Simulation summary

Task: estimate the r2SCAN+rVV10 result for Tl4OBr2 (I4/mmm).
Answer: volume 32.6 Å³/atom

Q: What does DFT (r2SCAN) give for H₄NP (P2₁/c)?
A: The volume is 11.0 Å³/atom.

Q: What does DFT (r2SCAN) give for Pt4AlSi (R-3m)?
A: The volume is 15.7 Å³/atom.

Task: estimate the r2SCAN+rVV10 result for F₂LuORb (Pmma) (non-spin-polarized).
Answer: volume 16.5 Å³/atom

Q: What does DFT (PBE) give for K2NiF4-type MnO₄Sr₂?
A: The volume is 13.0 Å³/atom.
In experiments on MnO4Sr2 (I4/mmm), the volume is 12.80 Å³/atom (diffraction).

Task: estimate the DFT (r2SCAN) result for Ag₃BaGe₂ (P6/mmm).
Answer: volume 22.5 Å³/atom

Q: What does DFT (r2SCAN) give for NaPd₂Sb₂ (I4/mmm)?
A: The volume is 23.1 Å³/atom.

Q: What does DFT (r2SCAN) give for Ba₃Ga₆Pt₅ (P6̄2m)?
A: The volume is 24.4 Å³/atom.

Task: estimate the r2SCAN+rVV10 result for AsCl₄Tl (P1̄).
Answer: volume 28.5 Å³/atom

Task: estimate the DFT (PBE) result for MnRbS₂ (C2/m).
Answer: volume 22.4 Å³/atom

Task: estimate the r2SCAN+U result for Co₂NaO₆Sb (Fdd2) (non-spin-polarized).
Answer: volume 10.7 Å³/atom

Task: estimate the DFT (r2SCAN) result for W4B2C3 (R-3m).
Answer: volume 10.0 Å³/atom